Calculations on KHgAs [P63/mmc] with DFT-r2SCAN yield a volume of 29.9 Å³ per atom. Measurements on KHgAs (P63/mmc) find a volume of 29.24 Å³/atom (diffraction). Calculations on the zinc iron gallium selenide ZnFeGaSe4 [I-4] with DFT-r2SCAN yield a volume of 24.2 Å³ per atom. With DFT-r2SCAN, we obtain for the gadolinium osmium oxide Gd2OsO7 [Cmcm] a volume of 15.8 Å³ per atom. Calculations on Na2MnTiS4 [P2/m] with DFT-r2SCAN yield a volume of 18.8 Å³ per atom. With DFT-r2SCAN, we obtain for Ac3Pt4Ge4 [Pmmm] a volume of 22.8 Å³ per atom. With DFT-HSE06, we obtain for La3BeScS7 [P63] a volume of 23.0 Å³ per atom. Calculations on the tungsten nickel phosphide WNiP2 [P63/mmc] with DFT-PBE yield a volume of 13.7 Å³ per atom. With DFT-r2SCAN, we obtain for K2FeO4 [C2/m] a volume of 16.5 Å³ per atom. With DFT-r2SCAN, we obtain for Rb2OsO4 [P63/mcm] a volume of 17.9 Å³ per atom. Calculations on OsSrO2N [P2/m] with DFT-r2SCAN yield a volume of 12.2 Å³ per atom. With r2SCAN+U+rVV10, we obtain for MnAgSbBr6 [P312] a volume of 28.8 Å³ per atom. Calculations on the barium neodymium aluminum oxide Ba2NdAlO5 [P21] with DFT-HSE06 yield a volume of 16.9 Å³ per atom. With DFT-r2SCAN, we obtain for the rubidium osmium oxide Rb4OsO4 [C2/m] a volume of 21.5 Å³ per atom. With r2SCAN+D4, we obtain for P4N4Br10Cl2 [P-1] a volume of 27.4 Å³ per atom. With r2SCAN+rVV10, we obtain for Na4TiFe2As4 [I-42m] a volume of 20.9 Å³ per atom. Calculations on the Ho-Pt-Bi compound HoPtBi [F-43m] with DFT-PBE yield a volume of 25.3 Å³ per atom. With DFT-r2SCAN, we obtain for the calcium europium tin sulfide CaEu2SnS4 [Cmmm] a volume of 25.0 Å³ per atom. Calculations on the barium europium silicide BaEuSi4 [I-4m2] with DFT-r2SCAN yield a volume of 23.3 Å³ per atom. With DFT-r2SCAN, we obtain for MgCr2Se4 [Fd-3m] a volume of 22.0 Å³ per atom. With DFT-r2SCAN, we obtain for ZnMgNBr [Pnma] a volume of 18.9 Å³ per atom. With DFT-r2SCAN, we obtain for LaBa2SbO6 [R-3] a volume of 16.2 Å³ per atom. With DFT-r2SCAN, we obtain for CsPbAlTe3 [Cmcm] a volume of 40.0 Å³ per atom. Calculations on K2FeGeTe4 [C2] with DFT-r2SCAN yield a volume of 36.6 Å³ per atom. With r2SCAN+D4, we obtain for Sb6Te7Se2 [P-3m1] a volume of 31.7 Å³ per atom. With DFT-r2SCAN, we obtain for BiSF [P63/mmc] a volume of 21.7 Å³ per atom. With DFT-r2SCAN, we obtain for orthorhombic SnCaO3 a volume of 12.4 Å³ per atom. Experimentally, it has a volume of 12.42 Å³/atom (diffraction). With r2SCAN+rVV10, we obtain for RbSbO3 [Pn-3] a volume of 15.3 Å³ per atom. Calculations on InBa2I3F2 [I4/mmm] with DFT-r2SCAN yield a volume of 34.6 Å³ per atom. With DFT-r2SCAN, we obtain for Eu4Be3Ge3F2 [R3m] a volume of 19.2 Å³ per atom. With r2SCANh, we obtain for BaCd(CO3)2 [R-3] a volume of 13.8 Å³ per atom. Calculations on ThUCu2Ga6 [P4mm] with DFT-PBE yield a volume of 18.5 Å³ per atom. With r2SCAN+rVV10, we obtain for Mn4RbAsTe3 [Amm2] a volume of 31.3 Å³ per atom.